Calculated properties

Task: estimate the HSE06+D3 result for a freestanding sheet of Po<sub>3</sub>Bi<sub>2</sub> (double layer, interlayer rotation 180°, Po over a subsurface Po site).
Answer: a-axis length 4.454 Å, average nearest-neighbor distance 3.164 Å, thickness between the outermost atoms 18.36 Å and centre-to-centre interlayer spacing 10.64 Å

Q: What does DFT-r2SCAN give for Sc4Co3Ga in P4/mmm (remark: doubtful: it includes the strain energy of another functional's geometry)?
A: The formation enthalpy is -0.42 eV per atom.

Q: What does DFT-PBEsol give for Pt2Al3 in P-3m1?
A: The formation enthalpy is -1.00 eV per atom.
In experiments on it, the formation enthalpy is -475 kJ/mol (quoted from the de Boer and Pretorius compilations).

Q: What does r²SCAN+D3(BJ) give for AlGaSe<sub>2</sub>Te in R3m?
A: The mean atomic volume is 24.9 Å³ per atom.

Task: estimate the sX-LDA result for TaAlSi in Pmn21 (2 + 2 superlattice).
Answer: calculated electronic band gap 0.00 eV

Task: estimate the HISS result for YSi<sub>3</sub> in Cmcm.
Answer: mean atomic volume 18.7 Å³ per atom

Q: What does DFT-r2SCAN give for hafnium germanate in I4<sub>1</sub>/a?
A: The strong-absorption onset (α = 10 μm⁻¹) is 5.371 eV, the reflectivity R(λ = 589 nm) is 12.44 %, the refractive index at a wavelength of 589 nm is 2.090, the optical extinction coefficient at a wavelength of 589 nm is 0.000, the refractive index at a wavelength of 193 nm is 2.636 and the optical extinction coefficient at a wavelength of 193 nm is 0.413.

Q: What does TASK give for InGaSe3 in R3m?
A: The m<sub>e</sub>* is 0.17 m₀.

Q: What does DFT-r2SCAN give for TiRh<sub>4</sub>Cd<sub>2</sub>Al in P4/mmm?
A: The formation enthalpy is -0.59 eV per atom.

Task: estimate the DFT-PBEsol result for NdMnGe in P4/nmm (remark: not the ground state).
Answer: total magnetic moment per atom 1.82 μB per atom

Task: estimate the DFT-r2SCAN result for yttrium fluoroselenide in C2/m.
Answer: formation enthalpy -3.17 eV per atom

Task: estimate the DFT-PBEsol result for Sr<sub>2</sub>AgMg in P2<sub>1</sub>/m.
Answer: DOS near E<sub>F</sub> (about ±0.4 eV) 0.794 states/eV per atom

Task: estimate the PET-OMat-S (machine-learned potential) result for TaNbCrMoC<sub>2</sub> in P3m1 ((2,2) superlattice).
Answer: mean atomic volume 12.7 Å³ per atom

Q: What does WC give for HfAuIn in F-43m?
A: The m<sub>e</sub>* is 0.30 m₀.

Q: What does vdW-DF give for Ca<sub>2</sub>HfTiSb<sub>4</sub> in P2/m ((1,1) superlattice)?
A: The DOS near E<sub>F</sub> (about ±0.4 eV) is 0.393 states/eV per atom.

Q: What does r²SCAN+D3(BJ) give for a freestanding sheet of GaTeSiAs (parallel bilayer, Te-on-Te stacking) (remark: doubtful)?
A: The electron affinity (EA) is 4.49 eV.

Task: estimate the mBEEF result for Sr<sub>4</sub>BiSbBr<sub>2</sub> in P2/m ((1,1) superlattice) (remark: doubtful).
Answer: m<sub>e</sub>* 0.29 m₀

Q: What does LAK give for HfPb2 in Cmcm?
A: The calculated electronic band gap is 0.00 eV.

Q: What does rMS-RPBEl give for Ta<sub>2</sub>Zr<sub>2</sub>In<sub>2</sub>AlGa in P4mm ((2,2) superlattice) (remark: doubtful: differences from other cells or methods may come from unequal k-meshes, smearings or other settings)?
A: The DOS near E<sub>F</sub> (about ±0.4 eV) is 0.451 states/eV per atom.

Q: What does PET-OMAD-S (machine-learned potential) give for HfCu in P4/nmm?
A: The formation enthalpy is -0.17 eV per atom.

Q: What does PET-OMat-S (machine-learned potential) give for ZrTiTa2V4Ge4 in Pmm2 (1 + 1 superlattice)?
A: The bulk modulus B is 168 GPa.

Task: estimate the PET-MAD-S 1.6 (machine-learned potential) result for monoclinic PtRuMo2Si2 in P21/c (2/2 superlattice).
Answer: mean atomic volume 14.1 Å³ per atom

Task: estimate the SevenNet-l3i5 (machine-learned potential) result for Cu3FeS4 in P-43m.
Answer: bulk modulus B 34 GPa

Q: What does PET-OMat-S (machine-learned potential) give for VCoSiGe in P2<sub>1</sub>/m ((2,2) superlattice)?
A: The Voigt–Reuss–Hill shear modulus is 94.79 GPa, the Hill-averaged Young's modulus is 236.0 GPa, the Poisson's ratio ν<sub>H</sub> in the Hill approximation is 0.245, the longitudinal sound velocity v<sub>l</sub> (polycrystalline) is 6.476 km/s, the transverse acoustic velocity v<sub>T</sub> in polycrystalline form is 3.765 km/s and the elastic Debye temperature θ<sub>D</sub> is 527.9 K.

Q: What does DFT-HSE06 give for Pb3SeSI2 in Cm (1 + 1 superlattice)?
A: The calculated electronic band gap is 1.94 eV.

Task: estimate the BEEF-vdW result for Sc<sub>4</sub>Mn<sub>4</sub>Si<sub>3</sub>Ge in Pm (remark: doubtful: it includes the strain energy of another functional's geometry).
Answer: formation enthalpy -0.56 eV per atom

Task: estimate the rev-vdW-DF2+SOC result for SmOBr in P4/nmm.
Answer: largest atomic spin magnetic moment 4.996 Bohr magnetons and magnitude of the largest atomic orbital magnetic moment 1.978 Bohr magnetons

Q: What does DFT-r2SCAN give for CaRhO in P42/mmc?
A: The a-axis length is 3.873 Å, the unit cell dimension c is 6.220 Å, the crystal density is 5.660 g cm⁻³, the average nearest-neighbor distance is 2.119 Å and the average distance d<sub>avg</sub> from Ca to the 4 nearest atoms is 2.483 Å.

Q: What does LAK give for CrRu5 in P4/mmm?
A: The DOS near E<sub>F</sub> (about ±0.4 eV) is 1.128 states/eV per atom.

Task: estimate the rVV10 result for 3R-tantalum disulfide.
Answer: mean atomic volume 20.0 Å³ per atom
As measured, TaS2 (Fmm2) has a volume of 35.06 Å³/atom (diffraction).

Task: estimate the SevenNet-0 (machine-learned potential) result for ZnRuPt<sub>3</sub> in P2/m ((1,1) superlattice).
Answer: Voigt–Reuss–Hill shear modulus 36.99 GPa, Hill-averaged Young's modulus 104.6 GPa, Poisson's ratio ν<sub>H</sub> in the Hill approximation 0.414, longitudinal sound velocity v<sub>l</sub> (polycrystalline) 3.893 km/s, transverse acoustic velocity v<sub>T</sub> in polycrystalline form 1.493 km/s and elastic Debye temperature θ<sub>D</sub> 204.2 K

Q: What does MACE-MPA-0 (machine-learned potential) give for Y<sub>2</sub>CuAgO<sub>4</sub> in P-6m2 ((1,1) superlattice)?
A: The mean atomic volume is 16.6 Å³ per atom.